When ordered MgHf₀.₅Zr₁.₅N₃ in P3m1, no. 156 is calculated with r²SCAN, the heat of formation is -1.59 eV/atom.

When BiAs3O6 in P213 is calculated with HSE06, the heat of formation is -1.13 eV/atom.

When MgN₂Zr in I4₁/amd, no. 141 is calculated with r²SCAN, the heat of formation is -1.61 eV/atom.

We ran r2SCAN+rVV10 on Nb₃ScSe₆ in P6₃22, no. 182 and found that its heat of formation is -1.31 eV/atom.

When BaP₂Se₆Zn in P312, no. 149 is calculated with HSE06, the heat of formation is -0.70 eV/atom.

We ran r²SCAN on Ir₃La₂Ni in R3̄m, no. 166 and found that its heat of formation is -0.68 eV/atom.

We ran r2SCAN+U on LiFe2F6 in P42nm and found that its heat of formation is -2.74 eV/atom.

When Ac₂HO₂P in Pbcm, no. 57 is calculated with r2SCAN+D4, the heat of formation is -2.49 eV/atom.

We ran r2SCAN+rVV10 on Li₂OSc₂ in Fd3̄m, no. 227 and found that its heat of formation is -1.11 eV/atom.

We ran r2SCAN+D4 on HfRa in P4/nmm, no. 129 and found that its heat of formation is 0.62 eV/atom.

We ran r2SCAN+rVV10 on As₂La₁₆O₁₆Se₂Te₃ in C2/m, no. 12 and found that its heat of formation is -3.28 eV/atom.

We ran r²SCAN on N₅Ti₃ in P4/mmm, no. 123 and found that its heat of formation is -1.36 eV/atom.

We ran r2SCAN+rVV10 on Cu₃NaS₂ in P3̄m1, no. 164 and found that its heat of formation is -0.45 eV/atom.

When KMo₃Se₃ in P6₃/m, no. 176 is calculated with r²SCAN, the heat of formation is -0.84 eV/atom.

When B₃FeMn in Cmcm, no. 63 is calculated with r²SCAN, the heat of formation is -0.29 eV/atom.

We ran r²SCAN on CuGdO₂ in R3̄m, no. 166 and found that its heat of formation is -2.50 eV/atom.

We ran r2SCAN+rVV10 on KNbSe₂ in Cm, no. 8 and found that its heat of formation is -1.17 eV/atom.

When Be₃MgSe₄ in P4̄m2, no. 115 is calculated with HSE06, the heat of formation is -1.01 eV/atom.

When S₂Si in I4̄2d, no. 122 is calculated with HSE06, the heat of formation is -0.72 eV/atom. Experiment gives S2Si (Ibam) a formation enthalpy of -250 kJ/mol (298 K, thermochemical tables).

We ran r2SCAN+U on MnO₄Pt in P2₁2₁2, no. 18 and found that its heat of formation is -1.25 eV/atom.

When Ge₅Li₃Mn₅Ni₅ in Pmmn, no. 59 is calculated with r²SCAN, the heat of formation is -0.19 eV/atom.

We ran r²SCAN on Br₃Li₆Se₄Ta in R3, no. 146 and found that its heat of formation is -1.42 eV/atom.

We ran r²SCAN on Rb9In4As7 in P-1 and found that its heat of formation is -0.56 eV/atom.

We ran HSE06 on Ge₄Mg₃Pb₂Se₁₆Sr₂Tl₂ in I4̄2d, no. 122 and found that its heat of formation is -0.88 eV/atom.

We ran r²SCAN on B₄LaW in Pbam, no. 55 and found that its heat of formation is -0.48 eV/atom.

When Al7B12 in Immm (no spin) is calculated with r²SCAN, the heat of formation is -0.01 eV/atom.

When CTc₄ in R3̄m, no. 166 is calculated with r²SCAN, the heat of formation is 0.04 eV/atom.

When AlSi₂Th₅ in I4/mcm, no. 140 is calculated with r²SCAN, the heat of formation is -0.46 eV/atom.

We ran LAK on Cu₂P₂Th in P3̄m1, no. 164 and found that its heat of formation is -0.89 eV/atom.

When WMn3B4 in Cmc21 is calculated with r²SCAN, the heat of formation is -0.41 eV/atom.

We ran r²SCAN on Er₂MoO₆ in P2/c, no. 13 and found that its heat of formation is -3.25 eV/atom.

We ran r2SCAN+U on ordered K₀.₅Na₀.₅NiO₂ in C2/m, no. 12 and found that its heat of formation is -1.28 eV/atom.